Calculated properties

[PET-OMAD-S (machine-learned potential)] Mg4SnN4 (space group P-43m) (remark: without LO-TO splitting): highest zone-center phonon frequency = 610 cm⁻¹
[CHGNet 0.3.0 (machine-learned potential)] rhombohedral Al4C3, under biaxial strain of -3% in the (0001) plane (remark: without LO-TO splitting): highest zone-center phonon frequency = 673 cm⁻¹ [experimental value: unstrained Al4C3 (R-3m): highest zone-centre phonon 864.4 cm⁻¹ (powder, Raman)]
[GFN1-xTB (tight binding)] ZrSe2 (space group P-3m1) (remark: doubtful: it relaxed to a cell whose proportions differ from the given one's by over 8%; without LO-TO splitting): highest zone-center phonon frequency = 187 cm⁻¹
[MACE-MPA-0 (machine-learned potential)] Gd2GaAlO6 (space group R-3) (remark: without LO-TO splitting): highest zone-center phonon frequency = 713 cm⁻¹
[DFT (LDA)] fluorite-type NiSi2, uniaxial strain ε = -1% along [111] (remark: without LO-TO splitting): highest zone-center phonon frequency = 352 cm⁻¹
[PET-MAD-S 1.6+D3(BJ) (machine-learned potential)] Al2ScInN4 (space group I-4m2) (remark: without LO-TO splitting): highest zone-center phonon frequency = 665 cm⁻¹
[DFT-PBE] HfTiC2 (space group P4/mmm) (remark: without LO-TO splitting): highest zone-center phonon frequency = 644 cm⁻¹
[MACE-MPA-0 (machine-learned potential)] ordered Sn0.25Si0.75 (space group P-4m2) (remark: without LO-TO splitting): highest zone-center phonon frequency = 397 cm⁻¹
[DFT-PBE] BaSrHfPbO6 (space group Pmm2) (remark: without LO-TO splitting): highest zone-center phonon frequency = 731 cm⁻¹
[SevenNet-l3i5 (machine-learned potential)] B3AlIn2N6 (space group P31m) (remark: without LO-TO splitting): highest zone-center phonon frequency = 1091 cm⁻¹
[DFT-r2SCAN] RuCoAl2 (space group Fm-3m), uniaxial strain ε = -2.4% along [111] (remark: without LO-TO splitting): highest zone-center phonon frequency = 387 cm⁻¹
[MACE-MPA-0+D3(BJ) (machine-learned potential)] InGaSeTe (space group R3m) (remark: without LO-TO splitting): highest zone-center phonon frequency = 236 cm⁻¹
[DFT (LDA)] ordered Mg0.5Zn0.5O (space group P4/mmm), uniaxial strain ε = -1% along [100] (remark: without LO-TO splitting): highest zone-center phonon frequency = 512 cm⁻¹
[GFN1-xTB (tight binding)] cubic GaN, uniaxial strain ε = +0.5% along [111] (remark: without LO-TO splitting): highest zone-center phonon frequency = 409 cm⁻¹ [experimental value: unstrained GaN (F-43m): highest zone-centre phonon 552 cm⁻¹]
[PET-MAD-S 1.6 (machine-learned potential)] CsI (space group Fm-3m), +3% biaxial strain in the (001) plane, other dimensions held (remark: without LO-TO splitting): highest zone-center phonon frequency = 64 cm⁻¹ [experimental value: unstrained CsI (Pm-3m): highest zone-centre phonon 63.7 cm⁻¹ (give or take 1.7)]
[Stillinger-Weber (force field)] sphalerite (ZnS), under biaxial strain of -1% in the (001) plane (remark: without LO-TO splitting): highest zone-center phonon frequency = 477 cm⁻¹ [experimental value: unstrained ZnS (F-43m): highest zone-centre phonon 277.5 cm⁻¹ (16 K, Raman scattering)]